First-principles data

At the BEEF-vdW level, ZrSn2Se6 (R-3) shows a calculated bandgap energy of 0.3 eV.

At the HSEsol level, Al2 Rh1 Ta1(110) (P4/mmm, no. 123) (4.1 Å film) shows a calculated bandgap energy of 0.0 eV.

According to DFT-PBEsol, Ag2 Ba1 Te2(010) (Pnma, no. 62) (9.2 Å film) has a calculated bandgap energy of 1.1 eV.

At the hybrid DFT (HSE06) level, Mo2 V7 W2(001) (C2/m, no. 12) (17.1 Å film) shows a calculated bandgap energy of 0.0 eV.

At the hybrid DFT (HSE06) level, In1 La1 Te3 Zn1 (P2_1/m, no. 11) shows a calculated bandgap energy of 1.0 eV.

According to HISS, Nb1 Pt1 Si1 (Pnma, no. 62) has a calculated bandgap energy of 0.0 eV.

According to WC, Ni3 Rb2 S4(110) (Fmmm, no. 69) (7.5 Å film) has a calculated bandgap energy of 0.0 eV.

At the hybrid DFT (HSE06) level, Be1 K4 P2(11-20) (R-3m, no. 166) (13.8 Å film) shows a calculated bandgap energy of 1.0 eV.

At the MS-B86bl level, As2 Mg2 Pt5 (P4/mmm, no. 123) shows a calculated bandgap energy of 0.0 eV.

According to SCAN, C1 Si8 Sn1(010) (Cm, no. 8) (7.4 Å film) has a calculated bandgap energy of 0.0 eV.

At the hybrid DFT (HSE06) level, F2 O3 Sr2 Ti1 (P4/nmm, no. 129) shows a calculated bandgap energy of 4.0 eV. When it is measured, the band gap is 3.36 eV (powder, 295 K, diffuse reflectance).

At the hybrid DFT (HSE06) level, Ir1 Sc1 Y1(010) (Pnma, no. 62) (12.7 Å film) shows a calculated bandgap energy of 0.0 eV.

According to DFT (LDA), Cu2 O3 Si1(110) (Cmc2_1, no. 36) (14.0 Å film) has a calculated bandgap energy of 1.0 eV.

At the hybrid DFT (HSE06) level, Ag2 Hf3 (I4/mmm, no. 139) shows a calculated bandgap energy of 0.0 eV.

According to hybrid DFT (HSE06), HfRuCoAl (F-43m) has a calculated bandgap energy of 0.6 eV.

According to DFT (r2SCAN), Au3 Ca2 Sr1(101) (P4/mmm, no. 123) (3.4 Å film) has a calculated bandgap energy of 0.0 eV.